Simulation summary

MACE-MPA-0 (machine-learned potential) predicts that rhombohedral Hf<sub>3</sub>N<sub>2</sub> (R3m, #160) has a V/N of 13.9 A^3/atom. GFN1-xTB (tight binding) predicts that monoclinic In<sub>4</sub>AlN<sub>5</sub> (C2/m, #12) (biaxially strained by -2% in the (001) plane) has a ΔE vs. the undeformed cell of 8.523 meV/atom and a direction-averaged in-plane stress σ<sub>ip</sub> (positive for tension) of -5.239 GPa. PBEsol gives tetragonal Sr<sub>4</sub>As<sub>2</sub>O (I4/mmm, #139) (uniaxial strain ε = -1.5% along [110]) (remark: without LO-TO splitting) a maximum zone-center phonon frequency (no LO-TO splitting) of 368 1/cm. PBEsol gives CuAu-ordered AlInAs2 (P-4m2) (remark: without LO-TO splitting) a maximum zone-center phonon frequency (no LO-TO splitting) of 345 1/cm. PBE+U gives Na2VO3F (Pnma) a length of lattice vector a of 7.221 Å, a lattice constant b of 6.030 Å and a c lattice constant of 9.543 Å. LDA gives C3Si (P-4m2) an isotropic shear modulus μ (Hill approximation) of 284.2 GPa, a Young's modulus (Voigt–Reuss–Hill average) of 648.5 GPa, an elastic tensor component C<sub>11</sub> of 695.7 GPa, an elastic tensor component C<sub>12</sub> of 22.23 GPa and an elastic tensor component C<sub>13</sub> of 143.7 GPa. optB88-vdW gives a 2D form of SnPtS<sub>4</sub> an ionization potential of 6.16 eV. r2SCAN gives ZrMoSi4 (P2) (+1.6% biaxial strain in the (010) plane, other dimensions held) a mean nearest-neighbour (NN) spacing of 2.576 Å, a smallest first-neighbour distance of zirconium of 2.648 Å and a maximum first-shell bond length around zirconium of 3.339 Å. r2SCAN predicts that Sc3InN4 (P21/m) (-1.5% uniaxial strain along [100]) has a hole effective mass (harmonic mean over directions) of 0.537 m_e, a ΔE vs. the undeformed cell of 3.093 meV/atom and a longitudinal stress in uniaxial tension (+) or compression (−) of -5.375 GPa. PBEsol predicts that trigonal GeSiC<sub>2</sub> (P3m1, #156) (biaxially strained by -1% in the (0001) plane) has a total (electronic + ionic) dielectric constant of 10.7. r2SCAN predicts that trigonal Hg<sub>4</sub>S<sub>2</sub>SeTe (P3m1, #156) (P3m1-ordered, unlike-pair fraction 10%) has a V/N of 29.3 A^3/atom. PBEsol gives wurtzite indium monophosphide (uniaxial strain ε = +3.6% along [0001]) a length of lattice vector a of 4.119 Å, a c lattice constant of 7.057 Å, a density of 4.671 g/cm^3, a mean nearest-neighbour (NN) spacing of 2.553 Å, a smallest first-neighbour distance of phosphorus of 2.553 Å and a maximum first-shell bond length around phosphorus of 2.599 Å. Experimentally, InP (P63mc) has a = 4.142, c = 6.801 Å (nanostructure, X-ray diffraction). Experimentally, unstrained InP (F-43m) has a density of 4.78 g/cm³ (single crystal, 298 K). PBE gives orthorhombic ZrSnHf<sub>2</sub>Si<sub>4</sub>O<sub>16</sub> (Immm, #71) (biaxially strained by -3.6% in the (001) plane) (remark: doubtful) a hole effective mass (harmonic mean over directions) of 1.631 m_e. PET-OMAD-S+D3(BJ) (machine-learned potential) gives CuCaP (P-62m) a lowest Γ-point phonon frequency excluding acoustic modes (imaginary reported as negative) of 106.6 1/cm. PBEsol predicts that Ga2YBN4 (Cm) has a hole effective mass (harmonic mean over directions) of 1.408 m_e. PBE+D3(BJ) gives tetragonal ZnSnO<sub>2</sub> (P4mm, #99) (remark: doubtful) an electron band mass of 0.32 m_e. PBEsol gives trigonal MgZnO<sub>2</sub> (P-3m1, #164) (uniaxial [11-20] strain of +2.4%, laterally clamped) a lowest Γ-point phonon frequency excluding acoustic modes (imaginary reported as negative) of 75.45 1/cm. LDA gives tetragonal zinc monoselenide (P4/nmm, #129) a calculated E<sub>gap</sub> of 1.48 eV. When ZnSe (F-43m) is measured, the band gap is 2.82 eV. PBE predicts that monoclinic scandium orthotantalate (P2<sub>1</sub>, #4) (at the lattice parameters of YTaO<sub>4</sub>) has a calculated lowest direct bandgap of 3.327 eV. LDA (VWN) gives diamond (carbon) a calculated lowest direct bandgap of 5.536 eV. When C (Fd-3m) is measured, the smallest direct gap is 7.4 eV (diamond, 298 K). HSE06@PBE gives hexagonal Ge<sub>3</sub>Sn<sub>3</sub>N<sub>8</sub> (P-6, #174) a calculated E<sub>gap</sub> of 1.71 eV. GFN1-xTB (tight binding) predicts that orthorhombic B<sub>4</sub>N<sub>3</sub>P (Pmm2, #25) (remark: without LO-TO splitting) has a maximum zone-center phonon frequency (no LO-TO splitting) of 1033 1/cm. GFN1-xTB (tight binding) gives hexagonal MoSSe (P-6m2, #187) (uniaxial [1-100] strain of -2.4%, laterally clamped) (remark: doubtful: it relaxed to a cell whose proportions differ from the given one's by over 8%; without LO-TO splitting) a maximum zone-center phonon frequency (no LO-TO splitting) of 397 1/cm. As measured, MoSSe (P3m1) has a highest zone-centre phonon of 442 cm⁻¹ (film, 1 layer, 10 K, Raman). PBE gives NaCl-type rubidium iodide a length of lattice vector a of 7.492 Å, a density of 3.354 g/cm^3 and a mean nearest-neighbour (NN) spacing of 3.746 Å. Experiment gives it a = 7.3 Å and a density of 3.59 g/cm³.